Within SevenNet-0 (machine-learned potential), Pd2V in C2/m is found to have an atomic volume of 15 Å³/atom. In the lab, Pd2V (Immm) shows a volume of 14.18 Å³/atom (diffraction).
Within r2SCANh, Tl2SnF2Br2Cl2 in C2/m (remark: doubtful: it includes the strain energy of another functional's geometry) is found to have an excess enthalpy over a mechanical mixture of C2/m Tl2SnF2Cl4 and C2/m Tl2SnF2Br4 of -1.713 meV per atom.
Within LDA, the (100) surface of BeHg2Te3 in Cmc21 (13.1 Å film) is found to have an ionization potential (IP) of 5.2 eV.
ordered GeSe0.25Te0.75 in Cm was studied in N12, where its calculated max. energy gap near EF equals 0.493 eV and its calculated E_LUMO − E_HOMO equals 0.493 eV.
Neutral antisite mercury on the zinc sublattice (Hg(Zn)) (site 2 of 2) in Zn4Hg3S7 in I-4m2 (28-atom supercell, elemental reference states) was studied in r²SCAN, where its ΔEf equals 1.6 eV.
IrAgCuBr6 in R3 was studied in r2SCAN+D3(BJ), where its formation energy from the elements equals -0.6 eV per atom.
The (110) surface of TaWCr2 in Fm-3m (8.6 Å film) was studied in r²SCAN, where its WF equals 4.8 eV.
Bi substituting for Se in Pb2SeTe in Pmm2 (1 in 8) was studied in r²SCAN, where its calculated max. energy gap near EF equals 0.481 eV and its calculated E_LUMO − E_HOMO equals 0.000 eV. When undoped PbSe0.5Te0.5 (alloy, Fm-3m) is measured, the band gap is 0.3 eV (300 K, optical gap).
Within r²SCAN, aluminum at the silicon position (Al(Si)) (site 5 of 6) in VTi3Si8 in C2 (1/24 substitution) is found to have a substitution energy of -0.1 eV.
Within r²SCAN, ZnHg2S3 (010) in Cmc21 (3.5 Å thin film) is found to have an ionization potential (IP) of 5.7 eV.
Within r2SCAN+rVV10, a free-standing 2D crystal of PtSn2S6 in R-3 (layer count 2) is found to have an ionization potential (IP) of 6.9 eV.
Carbon at the nitrogen position (C(N)) in Zr6N in C2/m (1/4 substitution) was studied in r2SCAN+SOC (remark: doubtful: it includes the strain energy of another functional's geometry), where its substitution energy equals 2.2 eV.
Within LDA+SOC, RuWV (100) in P4/nmm (4.5 Å thin film) (remark: doubtful: it includes the strain energy of another functional's geometry) is found to have a γ_surf of 3.6 J/m^2.
Within HSE06, ZnInLaTe3 in P21/m is found to have a calculated lowest direct bandgap of 1.235 eV and a directionally averaged hole effective mass (harmonic mean) of 0.427 m_e.
ordered Mg0.75Zn0.25Au (110) in P4/mmm (11.5 Å thin film) was studied in r²SCAN, where its average distance from each atom to its closest neighbor equals 2.765 Å, its geometric slab thickness excluding atomic radii equals 9.394 Å and its minimum interatomic distance equals 2.722 Å.
Bismuth at the tin position (Bi(Sn)) in SnFeAg2S4 in Fmm2 (1/4 substitution) was studied in GGA-PBEsol (remark: doubtful), where its net magnetic moment of the simulation cell (spin only) equals 0.202 μ_B and its largest on-site spin moment equals 3.034 μ_B.
Fe5Mn3 in R-3m was studied in r²SCAN (remark: not the ground state; doubtful), where its electronic DOS in a window of about ±0.4 eV centered on the Fermi energy equals 1.530 states/eV per atom.
The (001) surface of GaAlP2 in P2/m (19.4 Å film) was studied in HSE06, where its average distance from each atom to its closest neighbor equals 2.316 Å, its geometric slab thickness excluding atomic radii equals 18.14 Å and its minimum interatomic distance equals 2.194 Å.
Within PBEsol+DMFT, SnVO2 in R-3m is found to have a largest local d moment surviving at long times in the paramagnet of 1.976 μ_B and a largest instantaneous d-shell magnetic moment of 2.191 μ_B.
Within GGA-PBEsol, Mg5Sc4 in I4/mmm is found to have a single-crystal elastic constant C33 of 69.41 GPa, a single-crystal elastic constant C44 of 44.30 GPa and a ν (Hill average) of 0.341.
PdNi5Te3Se5 in Cm was studied in r²SCAN, where its calculated band gap equals 0.0 eV.
The (101) surface of MgGa2Te4 in I-42m (16.1 Å film) was studied in GGA-PBEsol, where its γ_surf equals 0.3 J/m^2.
USiSe in I4/mmm was studied in r²SCAN, where its electronic DOS in a window of about ±0.2 eV centered on the Fermi energy equals 0.942 states/eV per atom, its spin polarization near the Fermi level equals 74.36 % and its largest on-site spin moment equals 1.993 μ_B.
A neutral zirconium vacancy defect (Vac(Zr)) in Al3Au2IrZrHf2 in Amm2 (36-atom supercell, elemental reference states) was studied in r2SCAN+SOC (remark: doubtful: it includes the strain energy of another functional's geometry), where its ΔEf equals 3.8 eV.
Within r²SCAN, a (001) film of PtCu4 (about 7 Å thick) is found to have an electronic DOS in a window of about ±0.2 eV centered on the Fermi energy of 0.325 states/eV per atom.
GaNi2Si in P4/mmm was studied in GGA-PBEsol, where its single-crystal elastic constant C13 equals 150.3 GPa, its single-crystal elastic constant C33 equals 211.3 GPa, its single-crystal elastic constant C44 equals 64.75 GPa, its ν (Hill average) equals 0.370, its polycrystalline longitudinal sound velocity equals 5.583 km s⁻¹ and its transverse sound velocity vt of the polycrystalline aggregate equals 2.538 km s⁻¹.
A neutral Ru vacancy (next to 4 Al, 3 Ta and 1 Ti) in Ti2TaRu6Al3 in P-3m1 (36-atom cell) was studied in HSE06, where its electronic DOS in a window of about ±0.4 eV centered on the Fermi energy equals 0.427 states/eV per atom.
Mo3VTa2 in P4/mmm was studied in PET-MAD-S 1.6 (machine-learned potential) (remark: without LO-TO splitting), where its ω_max(Γ) equals 252 1/cm.
Within MACE-MPA-0 (machine-learned potential), Pd2Mg4Ca (001) in P42/mnm (8.8 Å thin film) is found to have a γ_surf of 0.8 J/m^2.
A free-standing 2D crystal of MoTaS2Se2 in P2/m (layer count 2) was studied in r²SCAN, where its WF equals 5.6 eV.
AgRbO2 in Cmcm was studied in r²SCAN, where its lattice constant a equals 4.568 Å, its unit-cell parameter b equals 12.45 Å, its c equals 5.949 Å, its density ρ equals 4.423 g/cm^3, its average distance from each atom to its closest neighbor equals 2.203 Å and its average distance d_avg from Rb to the 6 nearest atoms equals 2.906 Å.
Yttrium at the scandium position (Y(Sc)) in Sn2Cu5Sc in P4/mmm (1/4 substitution) was studied in r²SCAN, where its electronic DOS in a window of about ±0.4 eV centered on the Fermi energy equals 0.314 states/eV per atom.